InCd2Ag4Pd (space group R-3m) was studied in PET-OMat-S (machine-learned potential), where its atomic volume equals 18.9 Å^3/atom.

Within DFT-r2SCAN, Sn6C5Ge (space group Pmm2) is found to have an atomic volume of 17.8 Å^3/atom.

In2AlP2As (space group P3m1) (+3% biaxial strain in the (0001) plane) was studied in SevenNet-0 (machine-learned potential), where its atomic volume equals 26.4 Å^3/atom.

Within MACE-MPA-0 (machine-learned potential), BiGaO3 (space group R-3c) is found to have an atomic volume of 12.1 Å^3/atom.

Li9Pb4 (space group P63/mmc) was studied in MACE-MPA-0 (machine-learned potential), where its atomic volume equals 20.5 Å^3/atom.

Within PET-OMAD-S (machine-learned potential), SnSi (space group Pmma) is found to have an atomic volume of 26.6 Å^3/atom.

MoO3 (space group Pna21) was studied in PET-MAD-S 1.6 (machine-learned potential), where its atomic volume equals 13.5 Å^3/atom. Experimentally, MoO3 (Pnma) has a volume of 12.68 Å³/atom (293 K, diffraction).

Cs2S3 (space group Cmc2_1) was studied in DFT (LDA), where its atomic volume equals 30.4 Å^3/atom. Experiment gives Cs2S3 (Cmc21) a volume of 34.21 Å³/atom (diffraction).